Computed values

Task: estimate the PBE+D3(BJ) result for LiVNBr (space group P-6m2) (under 2 GPa).
Answer: volume 12 Å³/atom

Q: What does MACE-MPA-0 (machine-learned potential) give for ordered Sc0.6In0.4N (space group C2/m) (-0.5% axial strain in the [001] direction)?
A: The E(ε) − E(0) is 0.261 meV per atom and the longitudinal stress in uniaxial tension (+) or compression (−) is -1.395 GPa.

Task: estimate the LDA result for ScYN2 (space group P4/mmm).
Answer: stiffness matrix element C44 146.8 GPa

Q: What does PBEsol give for ordered In0.25Ga0.5Al0.25As (space group Pm) (+2.4% strain along the [010] axis, no transverse cell relaxation)?
A: The mean nearest-neighbor separation is 2.485 Å, the shortest As–neighbor distance in the first coordination shell is 2.454 Å and the d_max from As to its first coordination shell is 2.632 Å.

Q: What does PBE give for In4Al3P3As4 (space group R3m) (biaxial ε_∥ = +1%, (0001) plane)?
A: The calculated band gap E_g is 0.2 eV.

Task: estimate the PET-OMAD-S (machine-learned potential) result for ordered Ti2In0.5Al0.5C (space group P-6m2) (biaxial ε_∥ = +3%, (0001) plane).
Answer: E(ε) − E(0) 23.44 meV per atom and direction-averaged in-plane stress σ_ip (positive for tension) 8.545 GPa

Task: estimate the PET-OMat-S (machine-learned potential) result for CrRu4NbN6 (space group P-3m1).
Answer: B_0 279 GPa

In the lab, unstrained GaAs (F-43m) shows a highest zone-centre phonon of 267.5 cm⁻¹ (zone-centre TO phonon).
Q: What does GFN1-xTB (tight binding) give for zinc-blende GaAs (space group F-43m) (-1.5% uniaxial strain along [111]) (remark: without LO-TO splitting)?
A: The maximum zone-center phonon frequency (no LO-TO splitting) is 221 cm^-1.

Q: What does r2SCAN give for Na3VAs2Cl2 (space group Fmm2) (remark: doubtful)?
A: The m_e* is 3.59 m₀.

Task: estimate the LDA result for Na6ZnGa2 (space group R-3m).
Answer: density of states N(E) averaged over approximately E_F ± 0.2 eV 0.387 states/eV per atom

Task: estimate the BLYP result for SrNb2C2 (space group P2/m) (-2% biaxial strain in the (010) plane).
Answer: volume 18 Å³/atom

Q: What does r²SCAN+D3(BJ) give for ordered Mg0.25Cd0.5Zn0.25S (space group P3m1) (-2.4% axial strain in the [11-20] direction)?
A: The calculated E_g (direct) is 2.077 eV.

In the lab, PbTiO3 (P4mm) at ambient pressure shows a volume of 12.62 Å³/atom (298 K, diffraction).
Task: estimate the LDA result for cubic PbTiO3 (space group Pm-3m) (at 5 GPa).
Answer: volume 11 Å³/atom

Task: estimate the AM05 result for TiV2NbO8 (space group Cmm2) (-3% axial strain in the [001] direction).
Answer: total magnetic moment per atom 0.2 μB/atom

Q: What does vdW-DF give for wurtzite MgO (space group P63mc) (biaxial ε_∥ = +3%, (11-20) plane)?
A: The E(ε) − E(0) is 12.39 meV per atom and the direction-averaged in-plane stress σ_ip (positive for tension) is 5.338 GPa.

In the lab, InSe (γ (3R), R3m) shows a highest zone-centre phonon of 225 cm⁻¹ (single crystal, A1 nonpolar mode, Raman scattering).
Q: What does LDA give for InSe (space group I4/mcm) (remark: without LO-TO splitting)?
A: The maximum zone-center phonon frequency (no LO-TO splitting) is 234 cm^-1.